When BaZrO3 (Pm-3m) is measured, the volume is 14.73 Å³/atom (diffraction). BLYP predicts that cubic BaZrO3 (Pm-3m) has a cell volume per atom of 15.7 Å^3/atom.
Experimentally, CsHgF3 (Pm-3m) has a volume of 19.09 Å³/atom (diffraction). SCAN gives cubic perovskite CsHgF3 a cell volume per atom of 19.2 Å^3/atom.
SCAN predicts that ordered GaTe0.5S0.5 (P4/mmm) has a cell volume per atom of 21.5 Å^3/atom.
SevenNet-0 (machine-learned potential) predicts that ordered Ba0.5Ca0.5NbO3 (P4/mmm) has a cell volume per atom of 13.8 Å^3/atom.
In the lab, unstrained K2NaAlF6 (Fm-3m) shows a volume of 13.36 Å³/atom (diffraction). GGA-PBEsol gives K2NaAlF6 (Fm-3m) (+3% biaxial strain in the (110) plane) a cell volume per atom of 13.9 Å^3/atom.
MACE-MPA-0 (machine-learned potential) predicts that PdPt3Si4 (Amm2) (uniaxial strain ε = +1% along [010]) has a cell volume per atom of 14.4 Å^3/atom.
GGA-PBE predicts that ZnAl (R-3m) has a cell volume per atom of 15.9 Å^3/atom.
GGA-PBEsol gives Sn3SiGe2O12 (P2) a cell volume per atom of 15.4 Å^3/atom.
SevenNet-0 (machine-learned potential) gives Ni5Cu3In4 (P3m1) (-2% uniaxial strain along [0001]) a cell volume per atom of 14.2 Å^3/atom.
RPBE predicts that La3Si2 (P4/mbm) (at 4 GPa) has a cell volume per atom of 27.1 Å^3/atom.
MACE-MPA-0 (machine-learned potential) predicts that Ni2AgCuPd2 (Amm2) has a cell volume per atom of 16.3 Å^3/atom.
PBE+U gives YCu2InO4 (C2/m) a cell volume per atom of 15.1 Å^3/atom.
GGA-PBEsol gives Fe2Co4InAl (R-3m) a cell volume per atom of 11.9 Å^3/atom.
GGA-PBE predicts that InBN2 (R3m) has a cell volume per atom of 10.8 Å^3/atom.
PET-OMat-S (machine-learned potential) predicts that ordered Mg0.5Zn0.25Cd0.25O (P-4m2) (uniaxial strain ε = -2% along [110]) has a cell volume per atom of 13.3 Å^3/atom.
GGA-PBE gives K2Na2PBr (P4mm) a cell volume per atom of 31.7 Å^3/atom.